Computed values

Al2IrRh (space group Fm-3m, no. 225) was studied in GGA-PBEsol, where its elastic stiffness c44 equals 128.8 GPa, its Voigt-Reuss-Hill Poisson ratio ν_VRH equals 0.312, its longitudinal sound velocity vl (polycrystalline) equals 5.751 km s⁻¹, its polycrystalline transverse sound velocity equals 3.009 km s⁻¹ and its Debye temperature from elastic constants equals 423.3 K.

VPd7 (space group I4/mmm) (+1% uniaxial strain along [110]) was studied in optB88-vdW, where its mean density of states in a window of roughly ±0.2 eV centred on EF equals 0.999 states/eV per atom.

Within vdW-DF2, L21 AlCu2Ti (+1.5% uniaxial strain along [110]) is found to have a V/N of 14.6 Å3/atom. As measured, unstrained AlCu2Ti (Fm-3m) has a volume of 13.66 Å³/atom (diffraction).

cubic V3Si (-2% uniaxial strain along [110]) was studied in PET-MAD-S 1.6 (machine-learned potential), where its V/N equals 12.7 Å3/atom. Experimentally, unstrained V3Si (Pm-3n) has a volume of 13.30 Å³/atom (diffraction).

SnCa3Ge2Te6 (space group P1, no. 1) was studied in AM05 (remark: doubtful), where its electron effective mass equals 0.19 m₀.

TlNa2KBrCl3 (space group Pm, no. 6) was studied in HSE, where its largest normal-mode wavenumber at the simulation cell's Brillouin-zone center equals 165.6 1/cm and its alloy formation enthalpy from the P2/m parent compounds KNa2TlCl4 and KNa2TlBr4 equals 3.169 meV atom⁻¹.

Zr4S7Te (space group R3m) was studied in GGA-PBEsol, where its elastic stiffness c44 equals 26.33 GPa, its Voigt-Reuss-Hill Poisson ratio ν_VRH equals 0.238, its longitudinal sound velocity vl (polycrystalline) equals 4.184 km s⁻¹, its polycrystalline transverse sound velocity equals 2.454 km s⁻¹ and its Debye temperature from elastic constants equals 282.5 K.

Ti3S2Se4 (space group P-3m1) (on the lattice of Ge3S2Se4) was studied in rev-vdW-DF2, where its mean density of states in a window of roughly ±0.2 eV centred on EF equals 0.316 states/eV per atom.

Within r2SCAN+SOC, SrNi2Ge2 (space group I4/mmm) is found to have a V/N of 17.8 Å3/atom.

Y2S (space group P63mc) was studied in r²SCAN, where its volumetric mass density equals 4.443 g/cc, its average nearest-neighbor distance equals 2.734 Å, its unit cell dimension a equals 3.803 Å, its unit cell dimension c equals 12.53 Å and its avg. NN distance at the Y site (3 neighbors) equals 2.734 Å.

Within rVV10, InGeCrF6 (space group P3) (-0.75% uniaxial strain along [11-20]) (remark: doubtful) is found to have a unit cell dimension c of 5.255 Å, a shortest bond length from Ge to its first coordination sphere of 2.034 Å and a longest Ge–neighbour distance in the first coordination sphere of 2.040 Å.

ordered Ba0.75Ca0.25Se (space group P4/mmm, no. 123) (-4.5% uniaxial strain along [110]) was studied in GGA-PBEsol, where its calculated E_gap equals 1.52 eV.

Within N12, CdSc2InN (space group P4/mmm) is found to have a V/N of 17.8 Å3/atom.

Within PET-OMAD-S (machine-learned potential), ScMgNO (space group P4/mmm, no. 123) (at 7.5 GPa) is found to have a V/N of 10.1 Å3/atom.

Ni5Cr (space group Cmmm, no. 65) was studied in vdW-DF-cx (remark: doubtful: it includes the strain energy of another functional's geometry), where its enthalpy of formation equals 0.00 eV/atom.

Within DFT-LDA, AlNi (space group P6/mmm, no. 191) is found to have a mean density of states in a window of roughly ±0.2 eV centred on EF of 0.381 states/eV per atom.